Simulation summary

NaAsS₂ in P2₁/c was studied in HSE06 hybrid DFT, where its computed band gap equals 1.99 eV. Experiment gives it a band gap of 2.23 eV.
Within LC-ωPBE, omeiite (OsAs₂) (r2SCAN-optimized structure) is found to have a computed band gap of 5.48 eV. As measured, it has an optical gap of 0.9 eV (298 K, diffuse reflectance).
Within CAM-B3LYP, the cesium thulium zinc telluride CsTmZnTe₃ in Cmcm (structure relaxed with r2SCAN+rVV10) (remark: 4f levels left out) is found to have a computed band gap of 4.63 eV.
Within QSGW with the vertex, BaZnOS in Cmcm (r2SCAN-optimized structure) is found to have a computed band gap of 4.41 eV. When it is measured, the band gap is 3.9 eV (powder, diffuse reflectance).
pyrite-type OsSe₂ was studied in r2SCAN meta-GGA, where its computed band gap equals 0.00 eV.
LiOH in P4/nmm was studied in PBE0, where its computed band gap equals 6.58 eV.
Within PBE0, alpha-K₂Hg₃Sn₂S₈ (structure relaxed with r2SCAN+rVV10) is found to have a computed band gap of 2.82 eV. When it is measured, the band gap is 2.39 eV (α, orthorhombic).
monoclinic Cu₂GeS₃ (r2SCAN-optimized structure) was studied in an optimally tuned hybrid with spin-orbit coupling, where its computed band gap equals 1.16 eV. Experiment gives it a band gap of 1.65 eV (powder, 295 K, quantum-efficiency edge).
Ta3N5 in Cmcm (on the r2SCAN structure) was studied in PBE0, where its computed band gap equals 2.95 eV.
AlCl3 in C2/m was studied in HSE06 hybrid DFT, where its computed band gap equals 6.93 eV.
cubic SrTiO₃ in Pm3̄m was studied in r2SCANh, where its computed band gap equals 3.11 eV. Measurements on SrTiO3 (Pm-3m) find a band gap of 3.1 eV (powder, diffuse reflectance).
Within PBE0, copper metaborate CuB₂O₄ is found to have a computed band gap of 4.57 eV. Experimentally, it has an optical gap of 3.8 eV (onset of charge-transfer absorption; weaker crystal-field absorption at 1.35-2.5 eV).
Within r2SCAN0, pseudobrookite MgTi₂O₅ is found to have a computed band gap of 5.65 eV. As measured, it has a band gap of 3.6 eV (298 K).
Within LC-ωPBE, 2-MnP4 in P-1 (on the r2SCAN structure) is found to have a computed band gap of 6.18 eV. When MnP4 (monoclinic 8-layer (8L), C2/c) is measured, the band gap is 0.28 eV (single crystal, thermal gap, twice the resistivity activation energy, resistivity vs temperature).
Within HSEsol, pyrite-type RhSe₂ is found to have a computed band gap of 0.00 eV. When RhSe2 (IrSe2 structure, Pnma) is measured, the optical gap is 0.6 eV (polycrystal, n-type).
monoclinic TlGaSe₂ was studied in HSE06+D3 (remark: D3 may have made this false; it relaxed far from the starting structure), where its computed band gap equals 1.96 eV. Experiment gives it a band gap of 1.93 eV.
orthorhombic perovskite SmScO₃ (r2SCAN-optimized structure) was studied in DD-r2SCANH (remark: 4f levels left out), where its computed band gap equals 7.13 eV. In experiments on SmScO3 (Pnma), the optical gap is 5.55 eV (from extrapolating the direct absorption edge, at an unstated temperature, by spectroscopic ellipsometry, on a film).
the manganese tantalum oxide Mn₃Ta₂O₈ in I4₁/a was studied in B3LYP, where its computed band gap equals 3.89 eV.
Within PBE0, wolframite InTaO₄ in P2/c is found to have a computed band gap of 6.10 eV.
Within LAK, the europium boride EuB₆ in Pm3̄m is found to have a computed band gap of 0.00 eV.
CdSc2S4 in Fd-3m was studied in r2SCAN+D4, where its computed band gap equals 1.34 eV. Experiment gives CdSc2S4 (Fd-3m) an optical gap of 2.3 eV (spinel, optical absorption).
Within QSGW with the vertex, the calcium zinc phosphide CaZn₂P₂ in P3̄m1 (r2SCAN-optimized structure) is found to have a computed band gap of 1.83 eV.
Within r2SCAN0, tetragonal CsAuBr₃ perovskite in I4/mmm (structure relaxed with r2SCAN+rVV10) is found to have a computed band gap of 1.32 eV. When it is measured, the band gap is 1.6 eV (optical measurement).
alpha-GeSe in Pnma (on the r2SCAN+rVV10 structure) was studied in CAM-B3LYP, where its computed band gap equals 3.84 eV. As measured, it has a band gap of 1.2 eV (optical).